Calculated properties

Formula  Symmetry  System  measured  Functional  Remark  Result
tetragonal MgAg<sub>2</sub>Cu  I4/mmm, No. 139  +1.2% biaxial strain in the (110) plane  -  DFT-r2SCAN  -  a-axis length 4.061 angstrom; cell length c 7.850 angstrom; mass density 7.788 g/cm³; mean NN distance 2.824 angstrom; shortest Mg nearest-neighbour distance 2.824 angstrom; maximum first-shell bond length around magnesium 2.905 angstrom
rock-salt tin monoselenide  -  -1.5% uniaxial strain along [111]  unstrained SnSe (cF8, Fm-3m): a = 6.02 Å; unstrained SnSe (orthorhombic, Pnma): density 6.179 g/cm³ (300 K)  DFT-PBEsol  -  a-axis length 5.932 angstrom; mass density 6.291 g/cm³; mean NN distance 2.966 angstrom; shortest Se nearest-neighbour distance 2.966 angstrom; maximum first-shell bond length around selenium 2.966 angstrom; mean lateral strain ε<sub>lat</sub> 0.537 %
cubic Sc<sub>3</sub>FeO  Pm-3m, No. 221  -1.5% biaxial strain in the (111) plane  -  DFT-r2SCAN  -  a-axis length 4.322 angstrom; mass density 4.253 g/cm³; mean NN distance 2.335 angstrom; shortest O nearest-neighbour distance 2.161 angstrom; maximum first-shell bond length around oxygen 2.161 angstrom; strain perpendicular to the (111) plane 0.944 %
trigonal GeSi<sub>10</sub>C  P3m1, No. 156  -  -  DFT-r2SCAN  -  a-axis length 3.751 angstrom; cell length c 18.45 angstrom; mass density 2.699 g/cm³; mean NN distance 2.247 angstrom
Cd3Hg2Zn3S8  P3m1  -3% biaxial strain in the (0001) plane  -  DFT-HSE06  -  a-axis length 3.915 angstrom; cell length c 27.24 angstrom; mass density 5.469 g/cm³; mean NN distance 2.424 angstrom; shortest Cd nearest-neighbour distance 2.493 angstrom; maximum first-shell bond length around cadmium 2.523 angstrom
NiWO4  P2/c  -0.75% biaxial strain in the (010) plane  NiWO4 (monoclinic wolframite, P2/c): a = 4.599, c = 4.907 Å (diffraction, on the paper's own axes)  DFT-HSE06  not the ground state  a-axis length 4.580 angstrom; unit cell dimension b 5.715 angstrom; cell length c 4.866 angstrom; mass density 7.993 g/cm³; mean NN distance 1.862 angstrom; shortest Ni nearest-neighbour distance 2.032 angstrom
monoclinic Hf<sub>3</sub>S<sub>3</sub>Se<sub>2</sub>Te  Cm, No. 8  -  -  r2SCAN+D3(BJ)  -  a-axis length 14.24 angstrom; unit cell dimension b 3.727 angstrom; cell length c 8.852 angstrom; mass density 6.760 g/cm³; mean NN distance 2.595 angstrom; lattice angle β of the conventional cell 106.4 deg
RbScO2  P63/mmc  at 3 GPa  RbScO2 (β, P63/mmc) at ambient pressure: a = 3.25, c = 12.79 Å (X-ray diffraction)  DFT-HSE06  -  a-axis length 3.223 angstrom; cell length c 12.65 angstrom; mass density 4.742 g/cm³; mean NN distance 2.309 angstrom; shortest Sc nearest-neighbour distance 2.146 angstrom; maximum first-shell bond length around scandium 2.146 angstrom
Pt5Se6Te4  P3m1  at 1.5 GPa  -  r2SCAN+D3(BJ)  -  a-axis length 3.867 angstrom; cell length c 24.86 angstrom; mass density 10.11 g/cm³; mean NN distance 2.580 angstrom; shortest Se nearest-neighbour distance 2.546 angstrom; maximum first-shell bond length around selenium 2.568 angstrom
BaMgOPo  P63mc  +1% biaxial strain in the (0001) plane  -  DFT-HSE06  -  a-axis length 4.493 angstrom; cell length c 13.20 angstrom; mass density 5.564 g/cm³; mean NN distance 2.336 angstrom; shortest O nearest-neighbour distance 1.890 angstrom; maximum first-shell bond length around oxygen 1.890 angstrom
tetragonal ordered SrS<sub>0.5</sub>Se<sub>0.5</sub>  P4/mmm, No. 123  -  -  DFT-r2SCAN  -  a-axis length 4.360 angstrom; cell length c 6.167 angstrom; mass density 4.055 g/cm³; mean NN distance 3.083 angstrom; shortest distance between strontium and a neighbouring atom 3.083 angstrom
monoclinic tellurium dioxide  C2, No. 5  -  TeO2 (paratellurite, P43212): density 6.018 g/cm³ (X-ray)  DFT-PBEsol  -  a-axis length 7.057 angstrom; unit cell dimension b 4.737 angstrom; cell length c 5.364 angstrom; mass density 5.935 g/cm³; mean NN distance 1.932 angstrom; lattice angle β of the conventional cell 94.93 deg
orthorhombic CaPd<sub>2</sub>AsP<sub>3</sub>  Imm2, No. 44  +1.2% biaxial strain in the (001) plane  -  DFT-r2SCAN  -  a-axis length 5.521 angstrom; unit cell dimension b 7.151 angstrom; cell length c 7.149 angstrom; mass density 4.951 g/cm³; mean NN distance 2.385 angstrom; shortest Pd nearest-neighbour distance 2.368 angstrom
Na2CsNbO4  I-42m  -  -  DFT-r2SCAN  -  a-axis length 6.008 angstrom; cell length c 7.941 angstrom; mass density 3.891 g/cm³; mean NN distance 2.127 angstrom; shortest O nearest-neighbour distance 1.857 angstrom; maximum first-shell bond length around oxygen 1.857 angstrom
Ga5As4Sb  R3m  -  -  DFT-r2SCAN  -  a-axis length 4.076 angstrom; cell length c 49.92 angstrom; mass density 5.342 g/cm³; mean NN distance 2.468 angstrom
Sn2SiGe3  Cm  -  -  DFT-r2SCAN  -  a-axis length 13.85 angstrom; unit cell dimension b 4.198 angstrom; cell length c 5.952 angstrom; mass density 5.127 g/cm³; mean NN distance 2.484 angstrom; lattice angle β of the conventional cell 115.2 deg
YSH  P-6m2  -0.8% biaxial strain in the (11-20) plane  -  DFT-r2SCAN  -  a-axis length 3.725 angstrom; cell length c 3.717 angstrom; mass density 4.509 g/cm³; mean NN distance 2.377 angstrom; shortest S nearest-neighbour distance 2.835 angstrom; maximum first-shell bond length around sulfur 2.853 angstrom
monoclinic Mn<sub>2</sub>W  C2/m, No. 12  -  -  DFT-PBEsol  -  a-axis length 9.446 angstrom; unit cell dimension b 2.963 angstrom; cell length c 5.644 angstrom; mass density 13.01 g/cm³; mean NN distance 2.486 angstrom; lattice angle β of the conventional cell 108.3 deg
orthorhombic La<sub>2</sub>Ir<sub>2</sub>Ni  Immm, No. 71  +4.5% biaxial strain in the (001) plane  -  DFT-r2SCAN  -  a-axis length 4.470 angstrom; unit cell dimension b 5.930 angstrom; cell length c 8.346 angstrom; mass density 10.82 g/cm³; mean NN distance 2.736 angstrom; shortest Ni nearest-neighbour distance 2.644 angstrom
TiPt2SSe5  P3m1  -  -  r2SCAN+D3(BJ)  -  a-axis length 3.637 angstrom; cell length c 16.68 angstrom; mass density 7.514 g/cm³; mean NN distance 2.501 angstrom
trigonal W<sub>3</sub>MoS<sub>3</sub>Se<sub>5</sub>  P3m1, No. 156  +1% biaxial strain in the (0001) plane  -  r2SCAN+D3(BJ)  -  a-axis length 3.279 angstrom; cell length c 25.54 angstrom; mass density 7.948 g/cm³; mean NN distance 2.474 angstrom; shortest Se nearest-neighbour distance 2.520 angstrom; maximum first-shell bond length around selenium 2.532 angstrom
tetragonal Co<sub>2</sub>PtPdSi<sub>2</sub>  P4mm, No. 99  +1.5% uniaxial strain along [110]  -  DFT-r2SCAN  -  a-axis length 3.583 angstrom; cell length c 5.901 angstrom; mass density 10.43 g/cm³; mean NN distance 2.292 angstrom; shortest Pd nearest-neighbour distance 2.359 angstrom; maximum first-shell bond length around palladium 3.001 angstrom
orthorhombic ZnGaSnSb<sub>3</sub>  Imm2, No. 44  -  -  DFT-r2SCAN  -  a-axis length 4.430 angstrom; unit cell dimension b 4.453 angstrom; cell length c 18.70 angstrom; mass density 5.572 g/cm³; mean NN distance 2.681 angstrom; mean Sb–neighbor distance (4 nearest neighbors) 2.716 angstrom
triclinic SeIBr  P1, No. 1  -  -  r2SCAN+D3(BJ)  -  a-axis length 5.845 angstrom; unit cell dimension b 5.868 angstrom; cell length c 6.550 angstrom; mass density 4.246 g/cm³; mean NN distance 2.537 angstrom; average nearest-neighbor distance for bromine atoms 2.638 angstrom